Computed values

r2SCAN+rVV10 gives rhombohedral Sb4Te3 (R-3m) a bulk modulus of 34 GPa.
r2SCAN+rVV10 predicts that the (130) orthorhombic Tl4SeI2 surface (Pbam) has a surface energy of 0.25 J/m².
phonons alone in r2SCAN, at 300 K gives inverse perovskite Ti3InC a mean free path of electrons at 300 K in r2SCAN of 4.0 nm.
r2SCAN+U gives CuMnO2 (C2/m) a largest atomic moment of 3.36 μB, a magnetisation of 0.00 T and a lead of parallel spins over the best other order of -31 meV per magnetic atom. Measurements on it find an ordered moment of 3.03 μB (for Mn, roughly, at 4 K, by neutron diffraction, on a powder).
r²SCAN predicts that Rh2MnSb (I4/mmm) has a density of 10.38 g/cm³, an energy above competing phases of 29 meV/atom, a cohesive energy of 4.66 eV/atom and a states at Fermi level of 0.32 per eV per atom.
GGA-PBEsol predicts that MgNi3Si2 (P63/mmc) has a bulk modulus of 139 GPa.
r²SCAN gives rhombohedral zirconium tantalum carbide ZrTaC2 (R-3m) a shear modulus of 208.8 GPa and a Young's modulus of 503 GPa.
r2SCAN+DMFT at 600 K with a fixed double counting gives La2Co2Ag (P4/mbm) (double counting: fixed, bands: r2scan, kelvin: 600) a magnetic ions' share of the states at the poorer edge of the gap by DMFT, taken as 0 if there is no gap or a wide band sets it of 0.00 %.